Simulation summary

We ran r2SCAN meta-GGA on CsLiAs₂O₆ (C2, #5) and found that its volume is 18 Å³/atom. We ran HSE06 hybrid DFT on kieserite (MgSO₄·H₂O) and found that its magnetic moment is 0.0 μ_B/atom. When VCrPtGa (F-43m, #216) is calculated with r2SCAN meta-GGA, the volume is 14 Å³/atom. When Nb₂CoNiSn₂ (P-4m2, #115) is calculated with r2SCAN meta-GGA, the volume is 18 Å³/atom. We ran HSE06 hybrid DFT on Mg₂TaN₃ (C2/m, #12) and found that its magnetic moment is 0.0 μ_B/atom. We ran HSE06 hybrid DFT on Li2ZnTiO4 (Pm) and found that its enthalpy of formation is -2.4 eV atom⁻¹. We ran DFT (PBE) on TaNiSi (Pnma, #62) and found that its enthalpy of formation is -0.7 eV atom⁻¹. When Mg₄Co₂TiO₈ (I4/mmm, #139) is calculated with a study of an altermagnet's splitting in HSE06 (with r²SCAN+U's k-mesh correction) (remark: from a coarse k-mesh), the HSE06 mean altermagnetic band splitting is 0.056 eV. When TlInCl₂ (Pnma, #62) is calculated with a fit to the RPA's screening (on r²SCAN's bands), the screening wavenumber is 1.18 Å⁻¹. In experiments on Cd0.25Zn0.75S (alloy, P63mc), the band gap is 3.2 eV (film, optical absorption). We ran r²SCAN+rVV10 on CdZn3S4 (P-43m) and found that its calculated bandgap is 2.3 eV. We ran PBEsol+DMFT at 600 K with a fixed double counting, paramagnetic on CoIrBe₂ (Fm-3m, #225) (double counting: fixed, kelvin: 600) and found that its charge gap of the paramagnetic DMFT solution is 0.0 eV, its m*/m_DFT from DMFT is 1.5, its DMFT Sommerfeld coefficient per mole of formula units is 14.0 mJ/(mol K²), its DMFT long-time local moment along one axis in the paramagnetic state, maximum over sites is 0.4 μB and its largest DMFT instantaneous on-site magnetic moment (z component) is 1.38 μB. When TiVF₆ (P4/mcc, #124) is calculated with r²SCAN+rVV10, the volume is 14 Å³/atom. We ran PBE+U on Ca2Co3Fe2O10 (P1) and found that its calculated bandgap is 1.4 eV. When BaZnPb (P63/mmc) is measured, the volume is 32.34 Å³/atom (diffraction). We ran r2SCAN meta-GGA on BaZnPb (P6₃/mmc, #194) and found that its volume is 33 Å³/atom. We ran r2SCAN meta-GGA on Sc₂FeIr₅B₂ (P4/mbm, #127) and found that its magnetic moment is 0.5 μ_B/atom. Measurements on SmVO4 (I41/amd) find a volume of 13.89 Å³/atom (diffraction). When tetragonal samarium vanadate (I4₁/amd, #141) is calculated with DFT (PBE), the volume is 14 Å³/atom. When AgPb₂AuI₆ (Pm, #6) is calculated with r²SCAN+rVV10, the volume is 38 Å³/atom. When MgNiMnO₄ (P4₁22, #91) (element: Mg) is calculated with r²SCAN+U, the binding energy averaged over all Mg atoms in the crystal is 7.22 eV atom⁻¹, the average voltage for complete magnesium deintercalation is 3.61 V, the volume expansion on Mg insertion, relative to the empty host is 14.0 %, the energy above the convex hull of competing phases for the host emptied of all magnesium is 166 meV atom⁻¹ and the average voltage for full Mg extraction is 3.61 V. We ran r²SCAN+rVV10 on MgSn2(BO3)2 (R-3) and found that its bulk modulus B is 40 GPa. We ran r²SCAN+rVV10 on zirconium monobromide (P-6m2, #187) and found that its ρ_calc is 5.80 g/cc, its cohesive energy Ec is 4.81 eV atom⁻¹ and its DOS at the Fermi level is 0.253 per eV per atom. We ran r2SCAN meta-GGA on Gd₆PdGa₂ (Immm, #71) and found that its ρ_calc is 8.07 g/cc, its formation energy ΔEcp relative to the most competing phases is 46 meV atom⁻¹, its cohesive energy Ec is 4.25 eV atom⁻¹ and its DOS at the Fermi level is 0.61 per eV per atom. We ran r²SCAN+rVV10 on CoFe₂S₆ (P2₁, #4) and found that its ρ_calc is 4.91 g/cc, its formation energy ΔEcp relative to the most competing phases is 20 meV atom⁻¹, its cohesive energy Ec is 4.23 eV atom⁻¹ and its DOS at the Fermi level is 0.12 per eV per atom. We ran r²SCAN+U+rVV10 on KMnO₂ (C2/m, #12) and found that its ρ_calc is 3.99 g/cc and its formation energy ΔEcp relative to the most competing phases is -84 meV atom⁻¹. We ran r2SCAN meta-GGA on Be(CN)2 (P-43m) and found that its ρ_calc is 1.34 g/cc, its formation energy ΔEcp relative to the most competing phases is 342 meV atom⁻¹ and its cohesive energy Ec is 5.86 eV atom⁻¹.